Computed values

At the HSE06 hybrid DFT level, the (010) surface of Hf2Se3 [C2/c] (11.1 Å film) shows a density of states within about 0.2 eV of the Fermi level of 0.429 states/eV per atom.
At the DFT-LDA level, the (1 0 0) facet of Pt2NiZn [No. 139] (9.7 Å film) shows a density of states within about 0.2 eV of the Fermi level of 1.010 states/eV per atom, a spin polarisation near the Fermi level of -54.63 % and a largest spin moment on one atom of 0.704 μB.
According to r2SCAN meta-GGA, Hf2Mo2C3 [No. 12] has a lattice constant a of 10.70 Å, a lattice constant b of 3.181 Å, a lattice constant c of 5.429 Å, a density of 10.91 g/cm³, a mean distance to the nearest neighbour of 2.146 Å and a β of the conventional cell of 105.5 °.
At the GGA-PBEsol level, Sc4Ni4GaSi3 [P2/m] shows a calculated band gap of 0.0 eV.
At the PBEsol+DMFT level, the (100) surface of Ru2Co3 [C2/m] (7.2 Å film) shows a calculated band gap of 0.0 eV.
According to PET-OMat-S (machine-learned potential), In-site Zn (ZnIn) in a sheet of ordered In0.5Ga0.5Te (1 in 9) has a substitution energy of 0.3 eV.
At the HSE06 hybrid DFT level, the (11-20) facet of KVSe2 [No. 194] (5.2 Å film) (remark: doubtful: the cells may differ in a second way, such as a distortion that only some of them made, so their differences needn't come from the stated change) shows a calculated band gap of 1.3 eV.
According to r²SCAN+D3(BJ), a sheet of ordered Hf0.8Zr0.2SSe [No. 8] (2 layers) (remark: doubtful) has an ionization energy of 6.1 eV.
According to GGA-PBEsol, Ir2RhCo3 [P3m1] has a transverse speed of sound in a polycrystal of 3.269 km/s and an elastic Debye temperature of 467.2 K.
At the GGA-PBEsol level, Si-site vanadium in Sn6SiO8 [No. 216] (1 in 4) (remark: doubtful) shows a substitution energy of 1.7 eV.
According to r2SCAN meta-GGA, the (0 1 0) facet of V2Rh3 [No. 71] (5.4 Å film) (remark: doubtful: it includes the strain energy of another functional's geometry) has a surface energy of 2.7 J/m2.
According to mBJ, grattarolaite (Fe3PO7) (remark: not the ground state) has a largest spin moment on one atom of 4.189 μB. When it is measured, the ordered moment is 4.14 μB (for Fe, at 4.5 K, by neutron diffraction, on a powder).
At the TASK level, Ta-site As (AsTa) in cubic KTaO3 (12.5% As) shows an onset of strong absorption (10 per μm) of 4.089 eV, a reflectance at 589 nm of 13.11 %, a refractive index at 589 nm of 2.135, an extinction coefficient at 589 nm of 0.000, a refractive index at 193 nm of 2.221 and an extinction coefficient at 193 nm of 1.310.
At the HSE06 hybrid DFT level, neutral antisite W on the Ta sublattice (WTa) in TaW6Al [No. 123] (32-atom cell) shows a density of states within about 0.4 eV of the Fermi level of 0.541 states/eV per atom.
At the r2SCAN meta-GGA level, the (100) surface of ScGe2 [Cmcm] (7.7 Å film) shows a density of states within about 0.2 eV of the Fermi level of 0.523 states/eV per atom.
According to LDA (VWN), the (1 1 0) facet of ZrAgZn2 [No. 225] (11.3 Å film) has a density of states within about 0.2 eV of the Fermi level of 0.579 states/eV per atom.